a (010)-oriented Cd₃SeTe₂ surface in Imm2 (20.2 Å thick) was studied in LAK, where its theoretical bandgap equals 1.48 eV.

Within GGA-PBE, a (001)-oriented RhCu₂ surface in I4/mmm (21.8 Å thick) is found to have a theoretical bandgap of 0.00 eV.

Si₂GeN₄ in P2₁/m was studied in HSE06@PBE, where its theoretical bandgap equals 5.22 eV.

In the lab, bulk InSb (sphalerite, F-43m) shows a band gap of 0.18 eV (at Γ). a (112̄0)-oriented wurtzite InSb surface (4.7 Å thick) was studied in GGA-PBE, where its theoretical bandgap equals 1.40 eV.

Experimentally, AlGa2N3 (alloy, P63mc) has a band gap of 4.09 eV (film, photoluminescence peak). Within r²SCAN, AlGa₂N₃ in P3m1 is found to have a theoretical bandgap of 2.81 eV.

Measurements on BN (P-6m2) find an optical gap of 5.83 eV (film, 1 layer, UV-vis absorption). Within PBE0@PBE, a free-standing 2D crystal of BN in P6̄m2 (5-layer) is found to have a theoretical bandgap of 6.45 eV.

Within GGA-PBEsol, a (001) film of Co3Se4 (about 11 Å thick) is found to have a theoretical bandgap of 0.00 eV.

Within HSE06, ordered AlAs₀.₂₅P₀.₂₅Sb₀.₅ in P4̄2m is found to have a theoretical bandgap of 1.33 eV.